Calculated properties

Compound  Symmetry  System  observed  Theory  Volume [Å^3/atom]
WMoS₂Se₂  Pm  +3% (001) biaxial strain  -  MACE-MPA-0+D3(BJ) (machine-learned potential)  20.0
Sr₂PdO₃  Immm  -  volume = 15.10 Å³/atom (diffraction)  MACE-MPA-0 (machine-learned potential)  15.6
Ta₃AlC₂ MAX phase  -  -  volume = 13.18 Å³/atom (293 K, diffraction)  PET-OMAD-S (machine-learned potential)  13.1
ordered Ta₀.₇₅Nb₀.₂₅C  Pmm2  uniaxially strained by +1% along [001]  -  LDA  11.2
CoCuTe₄  P2₁/c  -1.5% (001) biaxial strain  -  LDA  20.7
chalcopyrite CuAlS₂  -  -  volume = 18.38 Å³/atom (diffraction)  PET-MAD-S 1.6 (machine-learned potential)  18.4
CsMnAuF₆  Imma  -  -  PBE+U  18.0
Dy₅Fe₂B₇  Cmmm  -  -  PBE  15.5
Hf₂WVO₈  Cmmm  +1% (100) biaxial strain  -  CHGNet 0.3.0 (machine-learned potential)  12.3
Ga6P5As  Pmm2  +0.8% biaxial strain in the (100) plane  -  PBE  21.5
MoIrSe₄  P2/m  -  -  rVV10  21.7
NbRu₂Ti  Fm-3m  -  -  LDA  14.6